Computed values

BaSO$_{3}$ (barium sulphite) (space group Pnma) by SevenNet-l3i5 (machine-learned potential) => atomic volume 17.1 Å³/atom
dhcp aluminium by DFT-PBEsol => atomic volume 16.2 Å³/atom [experiment: Al (Fm-3m): volume 16.41 Å³/atom (diffraction)]
AgCuAl$_{3}$ (space group P3m1) by MACE-MPA-0 (machine-learned potential) => atomic volume 16.6 Å³/atom
ordered Cd$_{0.5}$Zn$_{0.5}$Te (space group Cm) by MACE-MPA-0+D3(BJ) (machine-learned potential) => atomic volume 31.7 Å³/atom
CaGeN$_{2}$ (space group I$\bar{4}$2d) by SevenNet-l3i5 (machine-learned potential) => atomic volume 13.5 Å³/atom
ordered Sc$_{0.6}$Al$_{0.2}$Ga$_{0.2}$N (space group Cmcm) by DFT-PBE => atomic volume 10.7 Å³/atom
CN₂Nb₂W (space group P3m1) by MACE-MPA-0 (machine-learned potential) => atomic volume 10.7 Å³/atom
ilmenite-type ZnTiO3 (space group R-3) by rigid-ion Morse (force field) => atomic volume 10.4 Å³/atom
SbBr$_{3}$ (antimony(III) bromide) (space group R$\bar{3}$) by r²SCAN+D3(BJ) => atomic volume 35.6 Å³/atom [experiment: SbBr3 (P212121): volume 34.39 Å³/atom (diffraction)]
V$_{3}$AsP$_{2}$ (space group Cmcm) by optB88-vdW => atomic volume 14.3 Å³/atom
Zr$_{2}$NiPdSn$_{2}$ (space group P$\bar{4}$m2) by DFT (r2SCAN) => atomic volume 20.3 Å³/atom
ordered Sn$_{0.5}$Si$_{0.25}$Ge$_{0.25}$ (space group P$\bar{4}$m2) by PET-MAD-S 1.6 (machine-learned potential) => atomic volume 28.2 Å³/atom
ordered Ta$_{1.5}$Nb$_{0.5}$O$_{5}$ (space group Pm) by DFT (r2SCAN) => atomic volume 17.3 Å³/atom
Sn2CSi5 (space group Cm) by GFN1-xTB (tight binding) => atomic volume 21.1 Å³/atom
AlPb (space group P4/mmm) by LAK => atomic volume 26.3 Å³/atom
ordered Cs$_{0.25}$Rb$_{0.75}$H (space group Pm$\bar{3}$m) by DFT-PBEsol => atomic volume 27.4 Å³/atom
ordered Sc$_{0.75}$Al$_{0.25}$N (space group Pm$\bar{3}$m) by DFT (LDA) => atomic volume 10.3 Å³/atom
ordered In$_{0.5}$Ga$_{0.5}$Se (space group P$\bar{3}$m1) by DFT (LDA) => atomic volume 26.0 Å³/atom
Pb4SeSTe2 (space group P4/mmm) by GFN1-xTB (tight binding) => atomic volume 27.7 Å³/atom
NiRu (space group P4/mmm) by DFT-PBEsol => atomic volume 11.9 Å³/atom
ordered SrZr$_{0.5}$Hf$_{0.5}$O$_{3}$ (space group I4/m) by DFT-PBEsol => atomic volume 13.5 Å³/atom
Ga$_{2}$Al$_{3}$B$_{3}$N$_{8}$ (space group Pm) by DFT-PBEsol => atomic volume 8.8 Å³/atom
TaSi$_{2}$ (tantalum disilicide) (space group I4/mmm) by PET-OMAD-S (machine-learned potential) => atomic volume 14.4 Å³/atom [experiment: TaSi2 (P6422): volume 14.47 Å³/atom (diffraction)]
pyrite palladium diselenide by DFT-PBEsol => atomic volume 19.4 Å³/atom [experiment: PdSe2 (Pbca): volume 21.20 Å³/atom (diffraction)]